Computed values

When Ge1 Sn1 (P6₃mc) ((11-20) plane strained biaxially by +2.4%) is calculated with PBE, the lattice constant a is 4.455 angstrom, the c lattice constant is 7.364 angstrom, the volumetric mass density is 5.117 g/cm³, the ⟨dNN⟩ is 2.708 angstrom, the shortest Ge–neighbor distance in the first coordination shell is 2.708 angstrom and the maximum distance from Ge to its first-shell neighbors is 2.747 angstrom.
When C2 Nb1 Ta1 (Imm2) is calculated with PET-OMAD-S (machine-learned potential), the polycrystalline shear modulus in the Voigt-Reuss-Hill approximation is 118.3 GPa, the isotropic Young's modulus in the Voigt–Reuss–Hill (VRH) scheme is 308.8 GPa, the νH is 0.305, the longitudinal sound speed in the polycrystalline material is 6.212 km s⁻¹, the speed of sound (shear waves, polycrystal) is 3.291 km s⁻¹ and the θD from the mean sound velocity is 487.7 K.
When MnVO4 (Cmmm) (-1% biaxial strain in the (001) plane) is calculated with PBE, the lattice constant a is 6.291 angstrom, the b lattice parameter is 6.372 angstrom, the c lattice constant is 2.885 angstrom, the volumetric mass density is 4.878 g/cm³, the ⟨dNN⟩ is 1.907 angstrom and the shortest V–neighbor distance in the first coordination shell is 1.903 angstrom.
When Nb1 O5 V1 (Pm) is calculated with r2SCANh, the calculated electronic band gap is 1.96 eV.
We ran CHGNet 0.3.0 (machine-learned potential) on rhombohedral Ni₃Se₂ (R32) ((0001) plane strained biaxially by -1.5%) and found that its E_strained − E_unstrained is 2.563 meV per atom and its average in-plane stress (tensile positive) is -1.744 GPa.
When double perovskite Cs₂AgInBr₆ (Fm-3m) (at 3 GPa) is calculated with PBEsol, the mean atomic volume is 29.9 Å^3/atom.
We ran r2SCAN on Ag5 In3 O4 (C2/m) (remark: doubtful: it relaxed to a cell whose proportions differ from the given one's by over 8%) and found that its ΔHf is -0.39 eV/atom.
We ran WC on Fe1 Ni1 Pd1 Pt1 (Pmmm) and found that its electronic DOS in a window of about ±0.2 eV centered on the Fermi energy is 0.878 states/eV per atom, its avg. Fermi velocity vF is 3.208 10⁵ m/s, its electron spin polarization in an energy window around EF is -54.70 % and its highest spin moment of any atom is 3.080 Bohr magnetons.
We ran PBEsol on Al4 Pt1 Rh1 (P4/mmm) (+4.5% uniaxial deformation along [100]) (remark: doubtful) and found that its E_strained − E_unstrained is 23.15 meV per atom.
We ran rev-vdW-DF2 on Ge1 S1 (Cmcm) and found that its lattice constant a is 3.867 angstrom, its b lattice parameter is 10.80 angstrom, its c lattice constant is 3.866 angstrom, its volumetric mass density is 4.308 g/cm³, its ⟨dNN⟩ is 2.387 angstrom and its shortest interatomic distance involving Ge is 2.387 angstrom. As measured, Ge1 S1 (amorphous) has a density of 3.31 g/cm³ (red-brown form, specific gravity).
When Ir2 Si1 (P6₃/mmc) (at 20 GPa) is calculated with r2SCAN, the lattice constant a is 4.097 angstrom, the c lattice constant is 5.323 angstrom, the volumetric mass density is 17.70 g/cm³ and the ⟨dNN⟩ is 2.464 angstrom. When Ir2 Si1 (Pnma) at ambient pressure is measured, the density is 17.066 g/cm³ (X-ray).
We ran PBE on filled skutterudite SmFe₄P₁₂ (remark: 4f levels left out) and found that its calculated lowest unoccupied minus highest occupied band energy on the Brillouin-zone sampling grid (can exceed the band gap, 0 if smaller than 0.1 eV) is 0.00 eV.
We ran PBE on Ga2AlSb3 (Imm2) (+2% uniaxial strain along [100]) and found that its mean atomic volume is 30.4 Å^3/atom.
We ran MACE-MPA-0 (machine-learned potential) on Ge3 N8 Zr3 (Imm2) (+2% uniaxial deformation along [001], cell otherwise fixed) and found that its E_strained − E_unstrained is 2.641 meV per atom and its applied uniaxial stress (σ > 0 for tension) is 3.279 GPa.
We ran PBE on C4 Si2 Ta1 Ti1 (P3m1) ((11-20) plane strained biaxially by -0.8%) and found that its mean atomic volume is 12.0 Å^3/atom.
We ran LDA on Hf3SSe5 (R3) (+1% biaxial strain in the (0001) plane) and found that its hole effective mass (harmonic mean over directions) is 0.551 m0.
We ran r2SCAN on Al3 Cu1 Pt1 (P3m1) (+2% (0001) biaxial strain, out-of-plane dimension fixed) and found that its calculated electronic band gap is 0.00 eV.
When Ni1 P1 S3 (C2/m) (+1% uniaxial deformation along [100]) is calculated with PBE+D3(BJ) (remark: not the ground state), the electronic DOS in a window of about ±0.2 eV centered on the Fermi energy is 0.288 states/eV per atom, the electron spin polarization in an energy window around EF is -1.88 %, the highest spin moment of any atom is 1.189 Bohr magnetons, the E_strained − E_unstrained is 0.663 meV per atom and the applied uniaxial stress (σ > 0 for tension) is 1.297 GPa. As measured, unstrained Ni1 P1 S3 (monoclinic layered honeycomb, C2/m) has an ordered moment of 1.05 μB (for Ni, quoted from earlier experiment).
We ran GFN1-xTB (tight binding) on wurtzite InAs (P6₃mc) ((0001) plane strained biaxially by -0.5%) and found that its mean atomic volume is 27.9 Å^3/atom. Measurements on unstrained InAs (F-43m) find a volume of 27.79 Å³/atom (diffraction).
When B4 Co1 Lu2 Ru5 (Cmmm) ((010) plane strained biaxially by -1%) is calculated with PBEsol, the mean atomic volume is 12.2 Å^3/atom.
When In6N3P2As (P3m1) is calculated with MACE-MPA-0 (machine-learned potential), the polycrystalline shear modulus in the Voigt-Reuss-Hill approximation is 26.94 GPa, the isotropic Young's modulus in the Voigt–Reuss–Hill (VRH) scheme is 72.17 GPa, the elastic stiffness coefficient c11 is 117.3 GPa, the elastic stiffness coefficient c12 is 55.35 GPa, the elastic stiffness coefficient c13 is 50.26 GPa and the elastic stiffness coefficient c33 is 127.5 GPa.
We ran PBE on Ga1 In1 O4 Zn1 (R3m) (+2.4% (0001) biaxial strain, out-of-plane dimension fixed) and found that its calculated electronic band gap is 0.88 eV. Measurements on unstrained Ga1 In1 O4 Zn1 (R-3m) find a band gap of 3.5 eV (single crystal).
We ran PBEsol on Mo2 N5 Zr3 (R-3m) (at 4 GPa) and found that its ΔV/V0 is -1.290 %.
We ran PBE on H1 In1 O2 (Pmn2₁) (+3% uniaxial deformation along [001]) (remark: doubtful) and found that its hole effective mass (harmonic mean over directions) is 1.638 m0.
When Ge1 Mo2 Sn1 (P3m1) is calculated with revPBE (remark: doubtful: it includes the strain energy of another functional's geometry), the ΔHf is 0.44 eV/atom.
We ran PBE on Li1 Na1 O6 Ta2 (R32) (+4.5% uniaxial deformation along [1-100], cell otherwise fixed) and found that its CBM effective mass is 0.53 m0.
When Ni1 Si4 Ti3 (Pmm2) (at 4 GPa) is calculated with PET-MAD-S 1.6 (machine-learned potential), the mean atomic volume is 13.6 Å^3/atom.
We ran r2SCAN+rVV10 on Ga4 P1 (P-43m) and found that its electronic DOS in a window of about ±0.2 eV centered on the Fermi energy is 0.342 states/eV per atom.
When Cr1 Mo1 N2 (P3m1) (P3m1 configuration, 12% heteroatomic pairs) is calculated with PBE (remark: doubtful), the electronic DOS in a window of about ±0.4 eV centered on the Fermi energy is 0.593 states/eV per atom.
When Hg3 S1 Se2 Te1 Zn1 (Pm) ((001) plane strained biaxially by -2%) is calculated with PBEsol, the lattice constant a is 7.252 angstrom, the b lattice parameter is 4.190 angstrom, the c lattice constant is 7.540 angstrom, the volumetric mass density is 7.543 g/cm³, the ⟨dNN⟩ is 2.527 angstrom and the shortest Te–neighbor distance in the first coordination shell is 2.726 angstrom.
We ran PBE on Ru1 Se2 (Pnnm) (using the FeSe₂ cell parameters) and found that its θD from the mean sound velocity is 431.0 K.
When FePO₄-II is calculated with PBEsol, the total magnetic moment per atom is 0.82 Bohr magnetons per atom.